Calculated properties

| Compound | Space group | System | Theory | Remark | Result | experiment |
|---|---|---|---|---|---|---|
| CsRb2I3 | P-3m1 | - | r²SCAN | without LO-TO splitting | highest phonon wavenumber at q = 0 (without LO–TO splitting) 89 cm^-1 | - |
| monoclinic Hf-Ti-Mo-Ga compound HfTi$_5$Mo$_2$Ga$_4$ | No. 12 | +0.8% (001) biaxial strain | r²SCAN | without LO-TO splitting | highest phonon wavenumber at q = 0 (without LO–TO splitting) 297 cm^-1 | - |
| rhombohedral La-Ru-Zn compound La$_2$RuZn$_3$ | No. 166 | - | GGA-PBEsol | without LO-TO splitting | highest phonon wavenumber at q = 0 (without LO–TO splitting) 202 cm^-1 | - |
| tetragonal Mg-Zr-Rh compound MgZr$_2$Rh | No. 99 | uniaxial strain ∥ [110]: +1% | r²SCAN | - | lowest ω$_{opt}$(Γ) (< 0 if imaginary) 123.7 cm^-1 | - |
| monoclinic Ba$_3$CdMg$_3$Pd$_3$Zn$_2$ | No. 8 | - | HSE06 | - | mean atomic volume 27.6 A^3/atom | - |
| orthorhombic tin selenide Sn$_3$Se$_4$ | No. 55 | - | GGA-PBEsol | without LO-TO splitting | highest phonon wavenumber at q = 0 (without LO–TO splitting) 199 cm^-1 | - |
| cubic Cl$_6$Rb$_2$Se | No. 225 | - | DSH | - | calculated E$_g$^dir 4.558 eV | - |
| tetragonal La-In-Al compound LaIn$_2$Al$_2$ | No. 139 | - | GGA-PBEsol | without LO-TO splitting | highest phonon wavenumber at q = 0 (without LO–TO splitting) 248 cm^-1 | - |
| triclinic ClLuMoO$_4$ | No. 2 | +2% (001) biaxial strain | PET-OMat-S (machine-learned potential) | - | mean atomic volume 17.4 A^3/atom | - |
| hexagonal sodium chloride | No. 194 | - | r²SCAN | - | unit-cell edge length a 4.721 Å; c-axis lattice parameter 5.574 Å; theoretical density 1.804 g/cc; mean NN distance 2.726 Å; average distance from Na to its 5 nearest neighbors 2.750 Å | NaCl (rocksalt, Fm-3m): density 2.2 g/cm³ (298 K) |
| PtPdNi2Si2 | P4mm | - | OFR2 | - | DOS within ~0.2 eV of E$_F$ 0.154 states/eV per atom | - |
| NaNCO | Cmcm | - | HSE06 | - | calculated band gap E$_g$ 6.18 eV | - |
| high-pressure clinoenstatite (MgSiO3) | C2/c | - | PET-MAD-S 1.6 (machine-learned potential) | without LO-TO splitting | highest phonon wavenumber at q = 0 (without LO–TO splitting) 1042 cm^-1 | MgSiO3 (R-3): highest zone-centre phonon 802 cm⁻¹ (powder, 293 K, Raman spectroscopy) |
| tetragonal Ba$_2$BiBrCa$_2$Te$_2$ | No. 139 | - | GW (G₀W₀@HSE06) | - | calculated band gap E$_g$ 1.58 eV | - |
| monoclinic Ni-Rh-Cu compound NiRhCu$_8$ | No. 10 | - | AM05 | - | calculated band gap E$_g$ 0.00 eV | - |
| Sr2CuAg3Te4 | C222 | - | GGA-PBEsol | - | electron effective mass 0.23 m₀ | - |
| hexagonal Zr-Ni-Cd-Al compound ZrNiCdAl | No. 187 | lattice parameters set to ZrNiAuAl values | r²SCAN | - | mean NN distance 2.609 Å; mean distance d$_{avg}$ of the 11 nearest atoms from the Cd site 2.786 Å | - |
| monoclinic GeMo$_2$Si | No. 10 | - | GGA-PBEsol | - | S-wave velocity of the polycrystalline material 2.699 km s⁻¹; Debye temperature derived from elastic moduli 369.3 K | - |
| rhombohedral magnesium titanate | No. 155 | - | PET-OMAD-S (machine-learned potential) | - | lowest ω$_{opt}$(Γ) (< 0 if imaginary) -213.2 cm^-1 | - |
| tetragonal strontium calcium antimonide SrCaSb | No. 139 | - | GGA-PBEsol | - | lowest ω$_{opt}$(Γ) (< 0 if imaginary) 63.80 cm^-1 | - |
| Ni9Cu2Ag | C2/m | - | HSE06 | - | calculated band gap E$_g$ 0.00 eV | - |
| thortveitite-type Sc2Ge2O7 | C2/m | -1.5% biaxial strain in the (100) plane | r²SCAN | - | mean atomic volume 12.3 A^3/atom | - |
| trigonal AsBiCaMg$_2$ | No. 156 | - | PET-MAD-S 1.6 (machine-learned potential) | - | bulk elastic modulus 43 GPa | - |
| rhombohedral AsGa$_2$Te | No. 166 | - | GGA-PBEsol | - | formation enthalpy -0.15 eV atom⁻¹ | - |
| monoclinic indium zinc arsenide InZnAs$_2$ | No. 10 | - | HSE06 | - | calculated band gap E$_g$ 0.00 eV | - |
| AlPS2Se2 | P1 | - | PBEsol+D3 | doubtful: it includes the strain energy of another functional's geometry | formation enthalpy -0.50 eV atom⁻¹ | - |
| orthorhombic zinc hafnium bismuth antimonide Zn$_2$Hf$_2$BiSb | No. 74 | - | r²SCAN | - | mean atomic volume 21.6 A^3/atom | - |
| tetragonal silver gallium silicide AgGaSi$_5$ | No. 123 | - | HSE06 | - | DOS within ~0.2 eV of E$_F$ 0.325 states/eV per atom | - |
| tetragonal strontium metatantalate | No. 123 | - | PET-OMat-S (machine-learned potential) | - | mean atomic volume 14.0 A^3/atom | SrTa2O6 (Pnma): volume 13.12 Å³/atom (diffraction) |
| hexagonal copper oxide Cu$_3$O | No. 182 | - | LDA (VWN) | - | DOS within ~0.2 eV of E$_F$ 0.173 states/eV per atom | - |
| hexagonal barium lithium gold arsenide Ba$_2$LiAuAs$_2$ | No. 187 | - | PET-OMat-S (machine-learned potential) | - | mean atomic volume 28.0 A^3/atom | - |
| rhombohedral Na$_2$O$_6$TeTi | No. 146 | - | G0W0+BSE | - | E$_b$ (lowest direct exciton) 0.990 eV; lowest bright exciton energy 4.668 eV; BSE refractive index at 589 nm 1.929 | - |